Computed values

SnSSe (No. 156), same cell size and shape as GeSSe by PBE+D3(BJ) -> c44 16.90 GPa
NaCl-type YTe by PBEsol+SOC -> electronic density of states near the Fermi level (within about 0.2 eV) 0.583 states/eV per atom, average band velocity magnitude at E_F 7.719 10⁵ m/s
LaHgGa (P-6m2) by DFT-PBE (remark: doubtful: it includes the strain energy of another functional's geometry) -> ΔE_f -0.5 eV atom⁻¹
RuCoSi2 (No. 123), at 9 GPa by MACE-MPA-0 (machine-learned potential) -> average volume per atom 11 Å³/atom
AlIn4GaTe3Se3, sheet, both in-plane lattice constants changed by +0.75% by rSCAN (remark: doubtful) -> E_vac − E_VBM 5.7 eV
wurtzite CdTe, at 1.5 GPa by DFT-PBEsol (remark: without LO-TO splitting) -> ω_max(Γ) 154 cm-1; vs observed: CdTe (F-43m) at ambient pressure: highest zone-centre phonon 141 cm⁻¹ (Raman scattering)
Pd3Ni3Zn2N2 (No. 99) by MACE-MPA-0 (machine-learned potential) (remark: without LO-TO splitting) -> ω_max(Γ) 643 cm-1
wurtzite InN (No. 186) by rev-vdW-DF2 -> ΔE_f 0.0 eV atom⁻¹; vs observed: formation enthalpy -4.8 kcal/mol, or -0.104 eV/atom (298 K)
PbCd3Te4 (No. 160) by optB88-vdW -> ΔE_f -0.4 eV atom⁻¹
CdHgZn2Te4 (No. 82), ε_[110] = +1.5%, uniaxial by Stillinger-Weber (force field) -> average volume per atom 31 Å³/atom
Al3P2As (No. 44), -2.25% uniaxial deformation along [001], cell otherwise fixed by DFT-PBEsol (remark: without LO-TO splitting) -> ω_max(Γ) 445 cm-1
ZrBr4 (No. 13) by GLLB-SC (remark: doubtful) -> conduction-band effective mass 2.68 m_e
AlB5As6 (No. 38), at 1 GPa by GFN1-xTB (tight binding) -> electronic density of states near the Fermi level (within about 0.4 eV) 0.109 states/eV per atom
ordered Si0.5Ge0.5 (No. 9), (010) biaxial strain, ε = -3% by DFT-PBEsol -> average volume per atom 21 Å³/atom
Pb2SnHgTe4 (No. 123) by PET-MAD-S 1.6 (machine-learned potential) -> c44 9.46 GPa
KCoF3 (No. 123), at 1.5 GPa by DFT (LDA) -> magnetic moment 0.0 μB/atom
Si-II by DFT (LDA) -> average volume per atom 15 Å³/atom; vs observed: Si (Fd-3m): volume 20.02 Å³/atom (diffraction)
MgCdZn2O4 (Pm) by DFT-PBEsol (remark: doubtful: it includes the strain energy of another functional's geometry) -> ΔE_f -1.4 eV atom⁻¹
Co2Au2In3Al3 (No. 6), (001) biaxial strain, ε = -1.2% by DFT (LDA) -> E(ε) − E(0) 2.841 meV per atom, direction-averaged in-plane stress σ_ip (positive for tension) -2.143 GPa
ReO3-type WO3, (001) biaxial strain, ε = +3% by DFT-PBEsol -> density 6.597 g/cm^3, average distance from each atom to its closest neighbor 1.929 Å, minimum first-shell distance around O 1.897 Å, longest O bond length in the first coordination shell 1.961 Å, strain component in the direction normal to (001) -0.393 %; vs observed: unstrained WO3 (P21/c): density 7.29 g/cm³ (298 K)
PdPtGe2 (P4mm), started as P4mm by AM05 -> DOS at E_F 0.160 states/eV per atom, average band velocity magnitude at E_F 9.475 10⁵ m/s
PbTiO2S (No. 99) by GW (G0W0 from PBE) -> computed min. direct gap 2.815 eV
ZnFeSe2 (No. 115), ε_[001] = +1%, uniaxial by rev-vdW-DF2 -> lattice parameter a 3.959 Å, c 5.429 Å, density 5.447 g/cm^3, average distance from each atom to its closest neighbor 2.482 Å, minimum first-shell distance around Se 2.482 Å, longest Se bond length in the first coordination shell 2.482 Å
ZrGe2N4 (R3m) by HSE06@PBE -> computed E_g 2.0 eV
alpha-GeTe by r²SCAN+rVV10 -> bulk modulus 37 GPa; vs observed: bulk modulus 49.9 GPa
Ga3Al3Sb3Bi2As (No. 8), at 6 GPa by DFT-PBE -> average volume per atom 27 Å³/atom
AlB5N6 (Cm), -3.6% biaxial strain in the (100) plane by PET-MAD-S 1.6 (machine-learned potential) -> average volume per atom 6 Å³/atom
MgZn2O3 (No. 36) by PBE+D3(BJ) -> conduction-band effective mass 0.23 m_e
NiMo2 (No. 139) by DFT-PBEsol (remark: without LO-TO splitting) -> ω_max(Γ) 217 cm-1
WC-type NbN by DFT-PBE -> lattice parameter a 2.960 Å, c 2.881 Å, density 8.119 g/cm^3, average distance from each atom to its closest neighbor 2.235 Å; vs observed: a = 2.95, c = 2.772 Å (WC type, N-deficient, NbN0.80-NbN0.90); NbN (cubic, Fm-3m): density 8.47 g/cm³ (298 K)
Sb2FeGaO6 (R3) by DFT-PBEsol -> lattice parameter a 5.555 Å, c 13.98 Å, density 6.204 g/cm^3, average distance from each atom to its closest neighbor 1.949 Å
SrIn2Ag (No. 123), ε_[100] = -1.5%, uniaxial by DFT-PBEsol -> average volume per atom 24 Å³/atom